First-principles data

According to HSE06 hybrid DFT, rhombohedral CdZn2In2O6 [R3m] ((11-20) biaxial strain, ε = +3%) has a c of 44.47 angstrom, a crystallographic density Dx of 6.192 g/cc, a mean nearest-neighbour distance of 2.059 angstrom, a shortest O–X distance (X in the first shell) of 1.976 angstrom, a d_max from O to its first coordination shell of 2.233 angstrom and an out-of-plane strain ε⊥ for the (11-20) orientation of -2.917 %.
According to r2SCAN meta-GGA, tetragonal Cu2SiO4 [I-42d] (remark: doubtful: two programs disagree under PBEsol) has a c of 6.357 angstrom.
According to r2SCAN meta-GGA, rhombohedral ordered Ga0.5Al0.5N [R-3m] (+2.4% uniaxial deformation along [11-20]) has a c of 14.30 angstrom, a crystallographic density Dx of 5.780 g/cc, a mean nearest-neighbour distance of 2.028 angstrom, a shortest N–X distance (X in the first shell) of 2.014 angstrom, a d_max from N to its first coordination shell of 2.126 angstrom and a mean strain normal to the load axis of -0.423 %.
According to r2SCAN meta-GGA, α-titanium [P6_3/mmc] (+0.5% uniaxial deformation along [11-20]) has a c of 4.629 angstrom, a crystallographic density Dx of 4.585 g/cc, a mean nearest-neighbour distance of 2.869 angstrom, a shortest Ti–X distance (X in the first shell) of 2.869 angstrom, a d_max from Ti to its first coordination shell of 2.951 angstrom and a mean strain normal to the load axis of -0.148 %. When unstrained Ti (P63/mmc) is measured, the density is 4.5 g/cm³ (298 K). When unstrained Ti (hcp (A3), P63/mmc) is measured, a = 2.95, c = 4.7 Å.
According to HSE06 hybrid DFT, tetragonal Hg2Mg2Se3Te [P-4m2] ((100) biaxial strain, ε = -0.8%) has a c of 12.04 angstrom, a crystallographic density Dx of 5.832 g/cc, a mean nearest-neighbour distance of 2.636 angstrom, a shortest Hg–X distance (X in the first shell) of 2.681 angstrom, a d_max from Hg to its first coordination shell of 2.795 angstrom and an out-of-plane strain ε⊥ for the (100) orientation of 0.741 %.
At the HSE06 hybrid DFT level, trigonal BaHfAs2O8 [P-3] (remark: doubtful: two programs disagree under PBEsol) shows a c of 7.660 angstrom.
According to r2SCAN meta-GGA, KAgTiF6 [P312] (remark: doubtful: two programs disagree under PBEsol) has a c of 5.112 angstrom.
According to HSE06 hybrid DFT, hexagonal CsKPdGe2 [P-6m2] ((10-10) biaxial strain, ε = +1%) has a c of 7.003 angstrom, a crystallographic density Dx of 3.191 g/cc, a mean nearest-neighbour distance of 2.784 angstrom, a shortest Cs–X distance (X in the first shell) of 3.469 angstrom, a d_max from Cs to its first coordination shell of 3.487 angstrom and an out-of-plane strain ε⊥ for the (10-10) orientation of -0.672 %.
At the r2SCAN meta-GGA level, hexagonal WSi2 [P6222] (-0.8% uniaxial strain along [11-20]) shows a c of 6.625 angstrom, a crystallographic density Dx of 10.01 g/cc, a mean nearest-neighbour distance of 2.564 angstrom, a shortest Si–X distance (X in the first shell) of 2.558 angstrom, a d_max from Si to its first coordination shell of 2.671 angstrom and a mean strain normal to the load axis of 0.157 %. Measurements on unstrained WSi2 (CrSi2 type (C40), P6222) find a density of 10.12 g/cm³ (X-ray density). Measurements on unstrained WSi2 (CrSi2 type, hexagonal, P6222) find a = 4.614, c = 6.414 Å (300 K).
According to r2SCAN meta-GGA, tetragonal Ba3Hf2O7 [I4/mmm] ((100) biaxial strain, ε = -0.75%) has a c of 21.65 angstrom, a crystallographic density Dx of 7.785 g/cc, a mean nearest-neighbour distance of 2.241 angstrom, a shortest Ba–X distance (X in the first shell) of 2.619 angstrom, a d_max from Ba to its first coordination shell of 2.950 angstrom and an out-of-plane strain ε⊥ for the (100) orientation of 0.394 %.
According to r2SCAN meta-GGA, rhombohedral InBP2 [R3m] (-1.2% uniaxial deformation along [1-100]) has a c of 18.84 angstrom, a crystallographic density Dx of 4.282 g/cc, a mean nearest-neighbour distance of 2.120 angstrom, a shortest P–X distance (X in the first shell) of 1.938 angstrom, a d_max from P to its first coordination shell of 2.211 angstrom and a mean strain normal to the load axis of 0.294 %.
According to HSE06+D3, hexagonal N (nitrogen) [P6_3/mmc] (remark: doubtful: two programs disagree under rev-vdW-DF2) has a c of 7.426 angstrom. In experiments on it, a = 4.03, c = 6.57 Å (β).
At the r2SCAN meta-GGA level, scheelite-type yttrium orthovanadate ((100) biaxial strain, ε = -2%) shows a c of 10.98 angstrom, a crystallographic density Dx of 4.882 g/cc, a mean nearest-neighbour distance of 1.821 angstrom, a shortest V–X distance (X in the first shell) of 1.712 angstrom, a d_max from V to its first coordination shell of 1.726 angstrom and an out-of-plane strain ε⊥ for the (100) orientation of 1.986 %. As measured, unstrained YVO4 (I41/a) has a = 5.04, c = 11.24 Å (powder, X-ray diffraction). As measured, unstrained YVO4 (I41/amd) has a density of 4.22 g/cm³ (298 K).
According to DFT (PBEsol), cinnabar cadmium telluride [P3_121] ((10-10) biaxial strain, ε = +2.4%) has a c of 10.51 angstrom, a crystallographic density Dx of 6.435 g/cc, a mean nearest-neighbour distance of 2.850 angstrom, a shortest Cd–X distance (X in the first shell) of 2.849 angstrom, a d_max from Cd to its first coordination shell of 2.878 angstrom and an out-of-plane strain ε⊥ for the (10-10) orientation of -2.546 %. Experimentally, unstrained CdTe (F-43m) has a density of 5.86 g/cm³ (300 K).
At the r2SCAN meta-GGA level, rhombohedral InGaZnO4 (IGZO) [R3m] ((10-10) biaxial strain, ε = +0.5%) shows a c of 25.94 angstrom, a crystallographic density Dx of 6.322 g/cc, a mean nearest-neighbour distance of 1.988 angstrom, a shortest In–X distance (X in the first shell) of 2.188 angstrom, a d_max from In to its first coordination shell of 2.202 angstrom and an out-of-plane strain ε⊥ for the (10-10) orientation of -0.535 %. When InGaZnO4 (R-3m) is measured, the density is 6.1 g/cm³ (single crystal, epitaxial film, X-ray reflectivity).
According to r2SCAN meta-GGA, hexagonal Hf2S (dihafnium sulfide) [P6_3/mmc] ((10-10) biaxial strain, ε = -2.4%) has a c of 11.46 angstrom, a crystallographic density Dx of 11.40 g/cc, a mean nearest-neighbour distance of 2.592 angstrom, a shortest Hf–X distance (X in the first shell) of 2.592 angstrom, a d_max from Hf to its first coordination shell of 2.608 angstrom and an out-of-plane strain ε⊥ for the (10-10) orientation of 2.316 %. Experiment gives unstrained Hf2S (P63/mmc) a density of 11 g/cm³ (x-ray). Experiment gives unstrained Hf2S (hexagonal, P63/mmc) a = 3.374, c = 11.788 Å.
At the r2SCAN meta-GGA level, tetragonal PtAu4 [I4/m] ((100) biaxial strain, ε = +0.75%) shows a c of 4.137 angstrom, a crystallographic density Dx of 19.13 g/cc, a mean nearest-neighbour distance of 2.856 angstrom, a shortest Pt–X distance (X in the first shell) of 2.861 angstrom, a d_max from Pt to its first coordination shell of 2.908 angstrom and an out-of-plane strain ε⊥ for the (100) orientation of -1.195 %.
According to r2SCAN meta-GGA, TiPd2 [I4/mmm] (+3% uniaxial strain along [100]) has a c of 8.701 angstrom, a crystallographic density Dx of 9.514 g/cc, a mean nearest-neighbour distance of 2.666 angstrom, a shortest Pd–X distance (X in the first shell) of 2.666 angstrom, a d_max from Pd to its first coordination shell of 3.344 angstrom and a mean strain normal to the load axis of -1.642 %. When unstrained TiPd2 (MoSi2 type, I4/mmm) is measured, a = 3.24, c = 8.48 Å.
At the r2SCAN meta-GGA level, tetragonal RuSn2 [I4/mcm] ((100) biaxial strain, ε = +1.6%) shows a c of 5.859 angstrom, a crystallographic density Dx of 9.389 g/cc, a mean nearest-neighbour distance of 2.793 angstrom, a shortest Sn–X distance (X in the first shell) of 2.793 angstrom, a d_max from Sn to its first coordination shell of 3.629 angstrom and an out-of-plane strain ε⊥ for the (100) orientation of -1.209 %. Experiment gives unstrained RuSn2 (I4/mcm) a = 6.389, c = 5.693 Å (diffraction).
According to HSE06+D3, rhombohedral Cu2TeBr6 [R-3] (-2.4% uniaxial deformation along [1-100]) (remark: doubtful: the cell may not be fully relaxed) has a c of 19.94 angstrom, a crystallographic density Dx of 4.592 g/cc and a mean strain normal to the load axis of 0.256 %.
According to DFT (PBEsol), tetragonal CaSn2S3 [I4/mmm] (+1.5% uniaxial deformation along [100]) has a c of 17.20 angstrom, a crystallographic density Dx of 4.390 g/cc, a mean nearest-neighbour distance of 2.824 angstrom, a shortest Ca–X distance (X in the first shell) of 2.814 angstrom, a d_max from Ca to its first coordination shell of 2.867 angstrom and a mean strain normal to the load axis of -0.442 %.
According to r2SCAN meta-GGA, tetragonal IrPt4 [I4/m] (+1% uniaxial deformation along [110]) has a c of 3.902 angstrom, a crystallographic density Dx of 21.40 g/cc, a mean nearest-neighbour distance of 2.751 angstrom, a shortest Pt–X distance (X in the first shell) of 2.750 angstrom, a d_max from Pt to its first coordination shell of 2.827 angstrom and a mean strain normal to the load axis of -0.368 %.
According to r2SCAN meta-GGA, tetragonal ordered CdS0.75Se0.25 [I4/mmm] (-1% uniaxial deformation along [100]) has a c of 11.05 angstrom, a crystallographic density Dx of 6.215 g/cc, a mean nearest-neighbour distance of 2.715 angstrom, a shortest Cd–X distance (X in the first shell) of 2.689 angstrom, a d_max from Cd to its first coordination shell of 2.835 angstrom and a mean strain normal to the load axis of 0.291 %.
At the r2SCAN meta-GGA level, K2NiF4-type dicalcium silicate [I4/mmm] ((100) biaxial strain, ε = +1%) shows a c of 11.76 angstrom, a crystallographic density Dx of 3.814 g/cc, a mean nearest-neighbour distance of 1.952 angstrom, a shortest Si–X distance (X in the first shell) of 1.771 angstrom, a d_max from Si to its first coordination shell of 1.818 angstrom and an out-of-plane strain ε⊥ for the (100) orientation of -0.698 %. As measured, unstrained Ca2SiO4 (I4/mmm) has a = 3.564, c = 11.66 Å (powder). As measured, unstrained Ca2SiO4 (phase not stated) has a density of 3.27 g/cm³.